According to B3PW91, cubic perovskite BaSiO3 has a Poisson's ratio (Hill average) of 0.229, a longitudinal speed of sound in a polycrystal of 7.696 km/s, a transverse speed of sound in a polycrystal of 4.565 km/s and an elastic Debye temperature of 679.6 K.
At the PBEsol level, Cd6ZnTe7 in R3m shows a hole mass (harmonic mean over directions) of 0.149 m_e, a shear modulus (Hill average) of 14.92 GPa, a Young's modulus (Hill average) of 40.04 GPa, an elastic constant C11 of 65.09 GPa and an elastic constant C12 of 31.62 GPa.
According to HSE06, CaAu5 in F-43m has a volume of 20 Å³ per atom.
According to r²SCAN+D3(BJ), CuBr3 in C2/m has a density of states within about 0.2 eV of the Fermi level of 1.312 states/eV per atom.
At the PBEsol level, orthorhombic AgCNS in Pnnm (-2% biaxial strain in the (001) plane) shows a volume of 19 Å³ per atom. In the lab, unstrained AgCNS (Pnnm) shows a volume of 20.16 Å³/atom (diffraction).
According to SevenNet-0 (machine-learned potential), Zr2AlC in R3m (on the lattice of Ti2AlC) has a lowest optical phonon at the zone centre (negative if imaginary) of 157.5 cm⁻¹.
At the HSE06+D3 level, AlFBrI in R3m shows a computed smallest direct gap of 2.118 eV.
At the HSE06 level, Sc2InN3 in Immm shows a computed band gap of 2.3 eV.
According to r2SCAN, Y2NiZnSi2 in Pmm2 (remark: without LO-TO splitting) has a top optical phonon of 374 cm⁻¹.
At the PBEsol level, In3Al2As3P2 in Cm shows a volume of 25 Å³ per atom.
At the r2SCAN level, SrMgCu2Ga2 in P-3m1 shows a resistivity from phonons at 300 K (in the basal plane) of 8.003 μΩ cm, a resistivity from phonons at 300 K (along c) of 127.2 μΩ cm, an electron-phonon coupling constant λ of 0.325 and an electrons' mean free path at 300 K of 12.45 nm.
At the HSE12s+SOC level, Nb5Hf in C2/m (-1% uniaxial strain along [100]) shows a volume of 19 Å³ per atom.
At the r2SCAN level, TeSeO6 in R-3 (+2.4% uniaxial strain along [0001], other dimensions held) shows a mean distance to the nearest neighbour of 1.824 Å, a shortest distance from O to its first shell of neighbours of 1.807 Å and a longest distance from O to its first shell of neighbours of 1.943 Å.
At the WC level, RuRh4Al5 in P4/mmm (remark: doubtful: it includes the strain energy of another functional's geometry) shows an energy of formation of -1.0 eV per atom.
According to r2SCAN, SrIn2I4 in C2/m has a mean electron mass of 0.43 electron masses.
According to PBEsol, Rb2K2BeAsP in R3m (remark: doubtful) has a static permittivity of 9.
At the PBEsol level, Cs4Ag2PAs in Amm2 shows a hole mass (harmonic mean over directions) of 0.928 m_e, a shear modulus (Hill average) of 7.27 GPa, a Young's modulus (Hill average) of 19.36 GPa, a Poisson's ratio (Hill average) of 0.332, a longitudinal speed of sound in a polycrystal of 2.357 km/s and a transverse speed of sound in a polycrystal of 1.183 km/s.
According to r2SCAN, Cs4BeAs2 in R-3m has a mean electron mass of 0.33 electron masses.
At the PET-OMat-S (machine-learned potential) level, Ga2Al3PSb4 in R3m shows an energy of formation of -0.2 eV per atom.
At the r2SCAN level, Mg6La4CuAg in Fmm2 shows a mean distance from Cu to its 11 nearest neighbours of 3.258 Å.
According to PBEsol, CaPbTi2O6 in Amm2 (remark: doubtful: two programs disagree under PBEsol) has a mean linear thermal expansion coefficient at 300 K of 1.561 10⁻⁶/K and a mean Grüneisen parameter at 300 K of 0.076.
According to HSE06, AgZn2GaSe4 in I-42m (-2.4% uniaxial strain along [110]) has a computed smallest direct gap of 1.772 eV, an energy relative to the unstrained cell of 2.999 meV/atom and a uniaxial stress, positive in tension of -1.659 GPa.
At the LDA level, CaScCu2Pb2 in P-3m1 (remark: without LO-TO splitting) shows a top optical phonon of 224 cm⁻¹.
According to PBEsol, FrRuCl6 in R-3 (remark: not the ground state) has a hole mass (harmonic mean over directions) of 3.019 m_e, a shear modulus (Hill average) of 3.89 GPa, a Young's modulus (Hill average) of 10.30 GPa, an elastic constant C11 of 15.91 GPa, an elastic constant C12 of 6.73 GPa and an elastic constant C13 of 4.49 GPa.